Simulation summary

Q: What does DFT-HSE06 give for BaBrI (space group F-43m) (at 4 GPa)?
A: The calculated VBM–CBM gap is 5.01 eV.
Experimentally, BaBrI (Pnma) at ambient pressure has a band gap of 5.58 eV (measured exciton peak).

Task: estimate the GW (G0W0@PBE) result for ordered Mg0.75Zn0.25O (space group P4/mmm) (uniaxially strained by -1.2% along [001]).
Answer: calculated VBM–CBM gap 4.46 eV

Q: What does PBE0@PBE give for ordered In0.25Ga0.75N (space group P3m1) ((0001) biaxial strain, ε = +0.5%)?
A: The calculated VBM–CBM gap is 2.27 eV.
Experiment gives In0.25Ga0.75N (alloy, P63mc) a band gap of 2.55 eV (film, 105 nm, 295 K, optical transmission).

Q: What does vdW-DF give for MgCdGe2P4 (space group I-4) ((001) biaxial strain, ε = +1.2%)?
A: The calculated VBM–CBM gap is 1.39 eV.